Calculated properties

Formula & Symmetry & System & Method & Remark & Result & experiment \\
\hline
Ir8 Ni1 & I4/mmm, tetragonal & +1% isotropic strain within the (110) plane & PBEsol & - & density of states N(E) averaged over approximately EF ± 0.2 eV 1.111 states/eV per atom; strain energy per atom 5.021 meV atom⁻¹; average in-plane stress (σxx + σyy)/2 (tensile > 0) 5.773 GPa & - \\
FeCo2Pd5 & Cmmm & - & r2SCAN & - & computed band-gap energy 0.00 eV & - \\
Co1 Ni3 & I4/mmm, tetragonal & - & HISS & - & magnetic moment 1.05 μB per atom & Co0.25Ni0.75 (alloy, Fm-3m): saturation moment per atom = 0.89 μB \\
VRh & Pmma & - & r2SCAN+SOC & - & volume 13.4 Å^3/atom & VRh (P4/mmm): volume = 13.58 Å³/atom (diffraction) \\
Ag1 Ni2 S4 & P2/m, monoclinic & - & MACE-MPA-0 (machine-learned potential) & - & volume 17.5 Å^3/atom & - \\
Ni4 Pd3 Pt1 & I4/mmm, tetragonal & - & HSE06 & - & computed band-gap energy 0.00 eV & - \\
Ni2 S2 Se1 Sn1 & C2/m, monoclinic & - & vdW-DF2 & - & density of states N(E) averaged over approximately EF ± 0.4 eV 0.524 states/eV per atom & - \\
Al1 As8 Ga4 In3 & Pm, monoclinic & - & PET-OMAD-S (machine-learned potential) & - & Hill shear modulus 30.66 GPa; Hill Young's modulus EH 78.46 GPa; VRH Poisson's ratio 0.280; Vickers hardness (empirical model) 4.629 GPa; isotropic aggregate VP 4.377 km/s; speed of sound (shear waves, polycrystal) 2.421 km/s & - \\
B4 Mn3 & Immm, orthorhombic & +1% isotropic strain within the (010) plane & SevenNet-0 (machine-learned potential) & - & volume 8.1 Å^3/atom & unstrained B4 Mn3 (Immm): volume = 8.24 Å³/atom (diffraction) \\
Mn3 Ni5 & I4/mmm, tetragonal & - & PBEsol & - & mass density 8.393 g/cm³; average nearest-neighbor distance 2.426 Å; a-axis lattice constant 4.020 Å; c lattice constant 11.22 Å; average Ni-site bond length (8 nearest neighbors) 2.452 Å & - \\
Ga6 Mn1 Os6 & Immm, orthorhombic & - & PET-OMat-S (machine-learned potential) & doubtful: it relaxed to a cell whose proportions differ from the given one's by over 8% & formation energy 0.27 eV/atom & - \\
Al1 As3 B3 N1 & P3m1, trigonal & - & r2SCAN & - & mass density 4.491 g/cm³; average nearest-neighbor distance 1.958 Å; a-axis lattice constant 3.346 Å; c lattice constant 11.37 Å; avg. 1NN shell distance (B site) 1.983 Å & - \\
CH4N2Se & P21212 & at 3 GPa & r2SCAN+D3(BJ) & - & orientationally averaged effective hole mass (harmonic average) 0.914 mₑ & - \\
N2 O1 Ta1 Y1 & P4mm, tetragonal & under an applied pressure of 10 GPa & PBEsol & - & volume 12.5 Å^3/atom & - \\
Cd1 Cu2 Sn1 Te4 & Pmm2, orthorhombic & - & PBEsol & - & density of states N(E) averaged over approximately EF ± 0.2 eV 0.115 states/eV per atom & - \\
Co3 Cu5 Pt4 & P3m1, trigonal & - & r2SCAN & - & mass density 13.63 g/cm³; average nearest-neighbor distance 2.540 Å; a-axis lattice constant 2.647 Å; c lattice constant 25.59 Å; average Pt-site bond length (12 nearest neighbors) 2.717 Å & - \\